Simulation summary

Crystal  Symmetry  Case  Functional  Remark  Result  expt.
HfO2  P42/nmc  -  r2SCAN  -  effective mass of electrons 0.81 m_e  -
NaBiHf2O6  I-42m  -  PBEsol  -  volume per atom 13.0 A^3/atom  -
HgY  Pm-3m  -  WC  -  volume per atom 24.8 A^3/atom  volume 24.96 Å³/atom (diffraction)
Al$_{3}$Zr$_{2}$C$_{4}$  P6$_{3}$/mmc  -1% strain applied along the [11-20] axis  PBE  -  calculated VBM–CBM gap 0.00 eV  -
HfZrPb$_{2}$O$_{6}$  Pmm2  -  r2SCAN  -  volume per atom 14.5 A^3/atom  -
Mn2Ni2N  Cmmm  at 6 GPa  PW91  -  DOS within ~0.2 eV of E$_{F}$ 0.736 states/eV per atom; DOS spin polarization near E$_{F}$ -27.47 %; largest single-site spin moment (m$_{max}$) 2.521 Bohr magnetons  -
MoZrN$_{2}$  P3m1  +3.38% [0001]/[1-100] shear strain  r2SCAN  -  ⟨d$_{NN}$⟩ 2.202 angstrom; shortest Mo–X distance (X in the first shell) 2.175 angstrom; maximum first-shell Mo–neighbour separation r$_{max}$ 2.241 angstrom  -
diamond (C)  -  -3% strain applied along the [001] axis  non-SCC DFTB (tight binding)  -  volume per atom 5.6 A^3/atom  unstrained C (Fd-3m): volume 5.67 Å³/atom (diffraction)
Cd$_{4}$S$_{3}$Se  Pm  -  r2SCAN  -  mean Cd-site bond distance (CN = 4) 2.573 angstrom  -
CoRh  R-3m  -  WC  -  DOS within ~0.2 eV of E$_{F}$ 1.522 states/eV per atom; mean carrier speed at the Fermi energy 3.440 10⁵ m/s; DOS spin polarization near E$_{F}$ -25.52 %; largest single-site spin moment (m$_{max}$) 1.848 Bohr magnetons  -
MoWSe$_{4}$  -  isolated sheet, biaxial in-plane strain ε = +0.5%  HSE06  -  ionization potential (IP) 5.62 eV  -
ScGaO$_{3}$  R3c  +0.8% strain applied along the [11-20] axis  PBE  -  effective mass of electrons 0.47 m_e  -
Sn$_{2}$InCuO$_{6}$  Amm2  -  LDA  -  magnetic moment per atom 0.02 μB per atom  -
AlSbO$_{4}$  P3$_{1}$21  (0001) in-plane biaxial strain of +3%  PET-OMAD-S (machine-learned potential)  -  volume per atom 16.3 A^3/atom  -
δ1-MoN  -  -  MACE-MPA-0 (machine-learned potential)  -  volume per atom 9.9 A^3/atom  MoN (P63mc): volume 10.01 Å³/atom (diffraction)
Ni$_{3}$Hf  P6$_{3}$/mmc  -  r2SCAN  -  DOS within ~0.4 eV of E$_{F}$ 0.188 states/eV per atom  -
HfGaN$_{2}$F  P-6m2  -  HSE06@PBE  -  calculated VBM–CBM gap 2.66 eV  -
NiTi$_{7}$Si$_{8}$  Pm  -  PET-OMat-S (machine-learned potential)  -  lowest zone-centre optic mode frequency (negative when imaginary) 70.92 cm-1  -
LaSrC$_{12}$  P4/mmm  -  r2SCAN+rVV10  -  DOS within ~0.4 eV of E$_{F}$ 0.604 states/eV per atom  -
Ru$_{3}$MoTa$_{2}$Si$_{3}$  Amm2  -  rev-vdW-DF2  -  calculated VBM–CBM gap 0.00 eV  -
Ga6Al2P7As  P3m1  +2.25% biaxial strain in the (0001) plane, other dimensions held  PBEsol  -  effective mass of electrons 0.17 m_e  -
GeTiCSn  Pmm2  -0.5% biaxial strain in the (001) plane  PBE  -  maximum first-shell C–neighbour separation r$_{max}$ 2.166 angstrom; out-of-plane strain ε$_{⊥}$ for the (001) orientation 0.451 %  -
Ba$_{2}$LiNaAs$_{2}$  P-62m  -  BLYP  -  effective mass of electrons 0.22 m_e  -
TiCu2Al  P4/mmm  -  EAM (force field)  without LO-TO splitting  maximum zone-center phonon frequency (no LO-TO splitting) 300 cm-1  -